PET-OMat-S (machine-learned potential) run on ScFeO3 (space group R3c, No. 161) finished: elastic stiffness constant C44 = 78.01 GPa, polycrystalline Poisson's ratio ν (Hill average) = 0.305, longitudinal sound velocity v_l (polycrystalline) = 7.862 km/s, v_t (polycrystal) = 4.163 km/s, θ_D from elastic constants = 618.5 K
PET-OMAD-S (machine-learned potential) run on ordered Sn0.2Si0.8C (space group P3m1, No. 156) finished: elastic stiffness constant C44 = 115.9 GPa
Stillinger-Weber (force field) run on ordered Hg0.5Zn0.5Se0.5Te0.5 (space group R3m, No. 160) finished: elastic stiffness constant C44 = 20.18 GPa, polycrystalline Poisson's ratio ν (Hill average) = 0.328, longitudinal sound velocity v_l (polycrystalline) = 3.413 km/s, v_t (polycrystal) = 1.726 km/s, θ_D from elastic constants = 189.2 K
PET-OMAD-S (machine-learned potential) run on Ta6CN2 (space group P312) finished: elastic stiffness constant C44 = 154.5 GPa, polycrystalline Poisson's ratio ν (Hill average) = 0.284, longitudinal sound velocity v_l (polycrystalline) = 5.309 km/s, v_t (polycrystal) = 2.918 km/s, θ_D from elastic constants = 409.2 K
WC run on alpha-Ta finished: elastic stiffness constant C44 = 78.68 GPa, polycrystalline Poisson's ratio ν (Hill average) = 0.349, longitudinal sound velocity v_l (polycrystalline) = 4.226 km/s, v_t (polycrystal) = 2.037 km/s, θ_D from elastic constants = 261.5 K [expt.: C44 82 GPa (bcc), Poisson's ratio 0.35 (annealed), longitudinal speed of sound 4.1 km/s (polycrystal, 293 K), transverse speed of sound 2.09 km/s (polycrystal), Debye temperature 230 K (approximate value)]
PET-MAD-S 1.6+D3(BJ) (machine-learned potential) run on ordered AlTe0.25Se0.5S0.25 (space group R3m, No. 160) finished: elastic stiffness constant C44 = 8.48 GPa, polycrystalline Poisson's ratio ν (Hill average) = 0.245
DFT (PBE) run on ordered In0.5Al0.5Bi (space group P3m1, No. 156) finished: elastic stiffness constant C44 = 14.08 GPa, polycrystalline Poisson's ratio ν (Hill average) = 0.290, longitudinal sound velocity v_l (polycrystalline) = 2.978 km/s, v_t (polycrystal) = 1.619 km/s, θ_D from elastic constants = 161.9 K
MACE-MPA-0 (machine-learned potential) run on Rb2PtH4 (space group I4/mmm, No. 139), on the lattice of K2PtH4 finished: elastic stiffness constant C44 = 8.67 GPa, polycrystalline Poisson's ratio ν (Hill average) = 0.367, longitudinal sound velocity v_l (polycrystalline) = 2.853 km/s, v_t (polycrystal) = 1.308 km/s, θ_D from elastic constants = 165.3 K
PET-OMat-S (machine-learned potential) run on Hf2RuN3 (space group I4/mmm) finished: elastic stiffness constant C44 = 75.03 GPa, polycrystalline Poisson's ratio ν (Hill average) = 0.296, longitudinal sound velocity v_l (polycrystalline) = 5.696 km/s, v_t (polycrystal) = 3.067 km/s, θ_D from elastic constants = 455.0 K
PET-MAD-S 1.6 (machine-learned potential) run on SiGe (space group P3m1) finished: elastic stiffness constant C44 = 41.43 GPa
PET-OMAD-S (machine-learned potential) run on InGaPSb (space group P3m1), on the lattice of InGaAsSb finished: elastic stiffness constant C44 = 22.93 GPa
DFT (PBEsol) run on fcc Rh finished: elastic stiffness constant C44 = 207.2 GPa, polycrystalline Poisson's ratio ν (Hill average) = 0.255, longitudinal sound velocity v_l (polycrystalline) = 6.432 km/s, v_t (polycrystal) = 3.689 km/s, θ_D from elastic constants = 510.8 K [expt.: C44 184.1 GPa (single crystal, 300 K), Poisson's ratio 0.27, longitudinal speed of sound 6 km/s (polycrystal), transverse speed of sound 3470 m/s, Debye temperature 528.6 K (polycrystal, calorimetric, adiabatic calorimetry at 1.4-4.2 K)]
PBE+D3(BJ) run on ordered Sn0.5Ge0.25Si0.25 (space group P-4m2, No. 115) (remark: doubtful) finished: elastic stiffness constant C44 = 39.21 GPa, polycrystalline Poisson's ratio ν (Hill average) = 0.241, Vickers hardness predicted by an empirical model = 4.713 GPa, longitudinal sound velocity v_l (polycrystalline) = 4.289 km/s, v_t (polycrystal) = 2.505 km/s, θ_D from elastic constants = 271.7 K
PET-OMAD-S (machine-learned potential) run on Hf3Si3N8 (space group P31c, No. 159) finished: elastic stiffness constant C44 = 34.04 GPa, polycrystalline Poisson's ratio ν (Hill average) = 0.390, longitudinal sound velocity v_l (polycrystalline) = 5.699 km/s, v_t (polycrystal) = 2.417 km/s, θ_D from elastic constants = 343.6 K
PET-MAD-S 1.6 (machine-learned potential) run on HfNb5N6 (space group R32, No. 155) finished: elastic stiffness constant C44 = 175.2 GPa, polycrystalline Poisson's ratio ν (Hill average) = 0.192, longitudinal sound velocity v_l (polycrystalline) = 7.145 km/s, v_t (polycrystal) = 4.412 km/s, θ_D from elastic constants = 655.2 K
EAM (force field) run on Pd2Fe3 (space group I4/mmm, No. 139) finished: elastic stiffness constant C44 = 102.3 GPa
GFN1-xTB (tight binding) run on InAl2P3 (space group P3m1, No. 156) finished: elastic stiffness constant C44 = 27.24 GPa, polycrystalline Poisson's ratio ν (Hill average) = 0.306, Vickers hardness predicted by an empirical model = 4.677 GPa, longitudinal sound velocity v_l (polycrystalline) = 5.941 km/s, v_t (polycrystal) = 3.143 km/s, θ_D from elastic constants = 367.3 K
SevenNet-0 (machine-learned potential) run on Sr2ScNbO6 (space group P4/mmm, No. 123) finished: elastic stiffness constant C44 = 58.17 GPa, polycrystalline Poisson's ratio ν (Hill average) = 0.274, longitudinal sound velocity v_l (polycrystalline) = 7.100 km/s, v_t (polycrystal) = 3.959 km/s, θ_D from elastic constants = 547.4 K
PET-MAD-S 1.6 (machine-learned potential) run on WReS6 (space group P4/mmm, No. 123) finished: elastic stiffness constant C44 = 14.18 GPa
MACE-MPA-0 (machine-learned potential) run on Mo2Ti2CN3 (space group P3m1, No. 156) finished: elastic stiffness constant C44 = 80.12 GPa
DFT (PBE) run on Al2NP (space group P3m1, No. 156) finished: elastic stiffness constant C44 = 48.02 GPa, polycrystalline Poisson's ratio ν (Hill average) = 0.284, Vickers hardness predicted by an empirical model = 8.492 GPa, longitudinal sound velocity v_l (polycrystalline) = 8.326 km/s, v_t (polycrystal) = 4.573 km/s, θ_D from elastic constants = 611.7 K
PET-OMat-S (machine-learned potential) run on RhAl (space group P3m1, No. 156) finished: elastic stiffness constant C44 = 35.27 GPa, polycrystalline Poisson's ratio ν (Hill average) = 0.315, longitudinal sound velocity v_l (polycrystalline) = 5.434 km/s, v_t (polycrystal) = 2.822 km/s, θ_D from elastic constants = 384.2 K
vdW-DF-cx run on PbGeO2 (space group P4/nmm) finished: elastic stiffness constant C44 = 21.47 GPa
DFT (LDA) run on wurtzite CdO (space group P63mc, No. 186) (remark: doubtful) finished: elastic stiffness constant C44 = 16.49 GPa, polycrystalline Poisson's ratio ν (Hill average) = 0.436, longitudinal sound velocity v_l (polycrystalline) = 4.386 km/s, v_t (polycrystal) = 1.474 km/s, θ_D from elastic constants = 198.9 K [expt.: CdO (NaCl structure, Fm-3m): Debye temperature 255 K (diffraction, neutral-atom scattering factors, X-ray Debye-Waller factors)]